Simulation summary

formula, symmetry, system, experimental value, theory, result
Au, I4/mmm, -, "Au (Fm-3m): transverse speed of sound 1200 m/s (293 K, hard drawn), Debye temperature 162 K (0 K, from elastic constants)", DFT (PBE), elastic tensor component C33 154.0 GPa; elastic tensor component C44 29.74 GPa; transverse sound velocity vt of the polycrystalline aggregate 1.004 km/s; Debye temperature ΘD from the average sound velocity 129.8 K
2H-CuScO2, P63/mmc, -, -, r2SCAN meta-GGA, elastic tensor component C33 394.3 GPa; elastic tensor component C44 20.77 GPa; νH 0.352; polycrystalline P-wave velocity 6.854 km/s; transverse sound velocity vt of the polycrystalline aggregate 3.275 km/s; Debye temperature ΘD from the average sound velocity 469.9 K
Ti3Sr2BaO9, P-3m1, -, -, DFT (PBE), elastic tensor component C33 317.2 GPa; elastic tensor component C44 102.8 GPa; νH 0.237; polycrystalline P-wave velocity 7.634 km/s; transverse sound velocity vt of the polycrystalline aggregate 4.483 km/s; Debye temperature ΘD from the average sound velocity 638.1 K
WZrLi2O6, P4/m, -, -, r2SCAN+rVV10, elastic tensor component C33 480.6 GPa; elastic tensor component C44 58.76 GPa
Sn3N4, P31c, -, -, DFT (PBEsol), elastic tensor component C33 185.1 GPa; elastic tensor component C44 42.40 GPa
ordered Cs0.5Na0.5F, R-3m, -, -, DFT (PBEsol), elastic tensor component C33 57.11 GPa; elastic tensor component C44 18.85 GPa
WNbS4, P-6m2, -, -, GFN1-xTB (tight binding), elastic tensor component C33 90.75 GPa; elastic tensor component C44 3.78 GPa
Zn3SeTe2, I-4m2, -, -, r2SCAN+rVV10+SOC, elastic tensor component C33 77.02 GPa; elastic tensor component C44 35.28 GPa; νH 0.299; polycrystalline P-wave velocity 4.037 km/s; transverse sound velocity vt of the polycrystalline aggregate 2.161 km/s; Debye temperature ΘD from the average sound velocity 242.0 K
RbGaF4, I-4m2, on the lattice of CsGaF4, -, DFT-LDA, elastic tensor component C33 18.35 GPa; elastic tensor component C44 5.99 GPa
BiYO4, I41/amd, -, -, DFT (PBE), elastic tensor component C33 251.0 GPa; elastic tensor component C44 43.79 GPa; νH 0.402; polycrystalline P-wave velocity 4.682 km/s; transverse sound velocity vt of the polycrystalline aggregate 1.894 km/s; Debye temperature ΘD from the average sound velocity 253.5 K
SnO2, P3221, on the lattice of TiO2, "unstrained SnO2 (P42/mnm): Poisson's ratio 0.29 (298 K), longitudinal speed of sound 7.05 km/s, Debye temperature 570 K; unstrained SnO2 (rutile, P42/mnm): transverse speed of sound 3.84 km/s", DFT (PBE), elastic tensor component C33 37.63 GPa; elastic tensor component C44 9.57 GPa; νH 0.241; polycrystalline P-wave velocity 2.429 km/s; transverse sound velocity vt of the polycrystalline aggregate 1.419 km/s; Debye temperature ΘD from the average sound velocity 172.1 K
In2LuSi, P4/mmm, -, -, DFT (PBEsol), elastic tensor component C33 100.9 GPa; elastic tensor component C44 34.24 GPa; νH 0.313; polycrystalline P-wave velocity 3.712 km/s; transverse sound velocity vt of the polycrystalline aggregate 1.937 km/s; Debye temperature ΘD from the average sound velocity 233.9 K
SiC3, P-4m2, -, -, GFN1-xTB (tight binding), "elastic tensor component C33 646.9 GPa; elastic tensor component C44 278.0 GPa; νH 0.214; hardness (Vickers, empirical estimate) 33.48 GPa; polycrystalline P-wave velocity 13.71 km/s; transverse sound velocity vt of the polycrystalline aggregate 8.268 km/s"
BiNaO3, R3c, using the NaNbO3 cell parameters, -, DFT (PBEsol), elastic tensor component C33 192.5 GPa; elastic tensor component C44 65.94 GPa; νH 0.338; polycrystalline P-wave velocity 5.481 km/s; transverse sound velocity vt of the polycrystalline aggregate 2.711 km/s; Debye temperature ΘD from the average sound velocity 396.6 K
Ca2TiSiO6, P4/mmm, -, -, DFT (PBEsol), elastic tensor component C33 385.0 GPa; elastic tensor component C44 135.3 GPa; νH 0.232; polycrystalline P-wave velocity 9.649 km/s; transverse sound velocity vt of the polycrystalline aggregate 5.699 km/s; Debye temperature ΘD from the average sound velocity 864.0 K
2H-WTe2, P63/mmc, -, -, rev-vdW-DF2, elastic tensor component C33 47.10 GPa; elastic tensor component C44 21.19 GPa; νH 0.178
Al5ScN6, R3, -, -, DFT (PBEsol), elastic tensor component C33 247.1 GPa; elastic tensor component C44 106.0 GPa; νH 0.282; polycrystalline P-wave velocity 9.703 km/s; transverse sound velocity vt of the polycrystalline aggregate 5.344 km/s; Debye temperature ΘD from the average sound velocity 797.7 K
TiMoN2, P63/mmc, -, -, r2SCAN meta-GGA, elastic tensor component C33 787.7 GPa; elastic tensor component C44 223.7 GPa; νH 0.230; polycrystalline P-wave velocity 9.153 km/s; transverse sound velocity vt of the polycrystalline aggregate 5.422 km/s; Debye temperature ΘD from the average sound velocity 835.3 K
tetragonal ZnF2, -, -, "C33 192.2 GPa, C44 39.5 GPa, Poisson's ratio 0.341 (rutile, 298 K, Hill average of single-crystal constants, ultrasonic pulse), longitudinal speed of sound 5.737 km/s (rutile, 298 K, Hill average of single-crystal constants, ultrasonic pulse), transverse speed of sound 2.818 km/s (rutile, 298 K, Hill average of single-crystal constants, ultrasonic pulse), Debye temperature 416.7 K (rutile, 296 K, from elastic constants, from Hill average sound velocities at room temperature, ultrasonic pulse)", DFT (PBEsol), elastic tensor component C33 198.1 GPa; elastic tensor component C44 34.67 GPa; νH 0.354; polycrystalline P-wave velocity 5.664 km/s; transverse sound velocity vt of the polycrystalline aggregate 2.695 km/s; Debye temperature ΘD from the average sound velocity 398.6 K
cadmoselite (CdSe), -, -, "C33 84.5 GPa (at room temperature, on a single crystal), C44 13.2 GPa, Poisson's ratio 0.37, longitudinal speed of sound 3.68 km/s (polycrystal, 295 K, ultrasonic pulse-echo), transverse speed of sound 1.54 km/s (single crystal, 300 K, piezoelectrically active shear mode), Debye temperature 181 K", DFT (PBEsol), elastic tensor component C33 82.90 GPa; elastic tensor component C44 12.84 GPa; νH 0.368; polycrystalline P-wave velocity 3.576 km/s; transverse sound velocity vt of the polycrystalline aggregate 1.635 km/s; Debye temperature ΘD from the average sound velocity 179.9 K
PtRu5, P-6m2, -, -, DFT (PBEsol), elastic tensor component C33 609.5 GPa; elastic tensor component C44 139.8 GPa; νH 0.282; polycrystalline P-wave velocity 6.286 km/s; transverse sound velocity vt of the polycrystalline aggregate 3.464 km/s; Debye temperature ΘD from the average sound velocity 481.4 K
Ge3Si, P-4m2, -, -, DFT (PBEsol), "elastic tensor component C33 126.7 GPa; elastic tensor component C44 65.25 GPa; νH 0.212; hardness (Vickers, empirical estimate) 8.049 GPa; polycrystalline P-wave velocity 5.604 km/s; transverse sound velocity vt of the polycrystalline aggregate 3.388 km/s"
Co2NBr, P-4m2, -, -, DFT (PBEsol), elastic tensor component C33 200.0 GPa; elastic tensor component C44 8.50 GPa; νH 0.401; polycrystalline P-wave velocity 4.434 km/s; transverse sound velocity vt of the polycrystalline aggregate 1.805 km/s; Debye temperature ΘD from the average sound velocity 254.7 K
S, P3221, -, "S (amorphous, glassy): Poisson's ratio 0.379 (273 K)", PBE+D3(BJ), elastic tensor component C33 129.6 GPa; elastic tensor component C44 16.01 GPa; νH 0.258